First-principles data

- monoclinic Na2Ni2Mo3O12 in C2/c: r²SCAN+U calculated least direct gap 3.77 eV
- NaLi5LaSb3 in R3m: DFT-HSE06 calculated least direct gap 1.33 eV, calculated band gap with spin-orbit coupling 0.43 eV
- tetragonal PbBiAl2O5F in P4/m: DFT-HSE06 calculated least direct gap 3.01 eV
- monoclinic Tl2Ge2O5 in C2: HSEsol calculated least direct gap 3.77 eV, calculated band gap with spin-orbit coupling 3.41 eV, density 6.29 g/cm³, energy above competing phases 76 meV/atom
- rhombohedral Mn3MoO6 in R3: DFT-HSE06 calculated least direct gap 2.34 eV, density 5.19 g/cm³, energy above competing phases 49 meV/atom
- trigonal PbCd7Cl12F6 in P312: HSE06+D3 calculated least direct gap 3.00 eV, calculated band gap with spin-orbit coupling 2.99 eV, density 4.47 g/cm³, energy above competing phases 90 meV/atom
- Ba2SrZrH2O4 in P21/c: DFT-r2SCAN calculated least direct gap 2.99 eV
- monoclinic Bi2WO6 in C2/m: DFT-HSE06 calculated least direct gap 3.38 eV
- CuSiAsS in Pmn21: DFT-HSE06 calculated least direct gap 1.33 eV, calculated band gap with spin-orbit coupling 1.32 eV, density 4.26 g/cm³, energy above competing phases -29 meV/atom
- orthorhombic Ga2ZrO5 in Cmcm: DFT-HSE06 calculated least direct gap 5.37 eV
- K2SrO2 in Pbcn: DFT-HSE06 calculated least direct gap 3.14 eV, calculated band gap with spin-orbit coupling 3.14 eV, density 2.99 g/cm³
- tetragonal PtTi2O6 in P42/mnm: r²SCAN+U calculated least direct gap 1.40 eV
- rhombohedral LuCuO2 in R-3m: DFT-r2SCAN calculated least direct gap 2.98 eV
- triclinic Ca7Bi2S10 in P1: DFT-r2SCAN calculated least direct gap 2.13 eV
- orthorhombic Zr2TiN4 in Pnma: DFT-HSE06 calculated least direct gap 1.28 eV, calculated band gap with spin-orbit coupling 1.24 eV, density 6.06 g/cm³, energy above competing phases 125 meV/atom
- Na2MoO4 in Fd-3m: r²SCANh calculated least direct gap 5.83 eV, density 3.70 g/cm³, energy above competing phases -105 meV/atom; vs experiment: optical gap 4.57 eV (absorption edge from [F(R)hv]^2 plot, UV-Vis diffuse reflectance), density 3.6 g/cm³ (cubic, H1_1 type)
- hexagonal LiPb3SiSe4Br3 in P63: DFT-HSE06 calculated least direct gap 3.18 eV, density 5.81 g/cm³, energy above competing phases 1 meV/atom
- monoclinic TlBa2ReO6 in C2/m: DFT-HSE06 calculated least direct gap 2.93 eV
- trigonal Ga8RhO12F3 in P-3: DFT-HSE06 calculated least direct gap 3.45 eV, calculated band gap with spin-orbit coupling 3.36 eV
- rhombohedral Pb21V7O27(PO4)7Te in R3: DFT-HSE06 calculated least direct gap 3.32 eV
- triclinic LiMg2Hg2AlS6 in P1: DFT-HSE06 calculated least direct gap 2.69 eV
- La2O2(O2) in C2/m: DFT-r2SCAN calculated least direct gap 4.21 eV
- rhombohedral La3ErO6 in R-3: DFT-HSE06 (remark: 4f levels left out) calculated least direct gap 5.40 eV
- InGaO3 in R-3: DFT-HSE06 calculated least direct gap 3.58 eV; vs experiment: InGaO3 (β-Ga2O3 type, C2/m): band gap 3.3 eV (approximate)
- argutite (GeO2): DFT-HSE06 calculated least direct gap 3.82 eV, density 6.25 g/cm³, energy above competing phases -457 meV/atom; vs experiment: band gap 4.6 eV (rutile, single crystal, spectroscopic ellipsometry), density 6.286 g/cm³ (rutile, 293 K, X-ray)
- tetragonal Sr2NiWO6 in I4/m: DFT-HSE06 calculated least direct gap 4.33 eV; vs experiment: band gap 3.3 eV (powder, UV-vis diffuse reflectance)
- orthorhombic KSCN in Pbcm: DFT-HSE06 calculated least direct gap 5.29 eV
- MgPtAu3ScO6 in P6322: DFT-r2SCAN calculated least direct gap 1.56 eV
- tetragonal Al2PI2Br in I-4: PBE0 calculated least direct gap 3.67 eV, density 3.69 g/cm³, energy above competing phases 71 meV/atom
- tetragonal Sc2Mo3O12 in P-421m: DFT-HSE06 calculated least direct gap 4.70 eV
- tetragonal Ca5Ni4V6O24 in I4122: DFT-HSE06 calculated least direct gap 4.36 eV, density 3.95 g/cm³, energy above competing phases -14 meV/atom
- rhombohedral Ti7Co6Sn7 in R3: DFT-r2SCAN calculated least direct gap 0.30 eV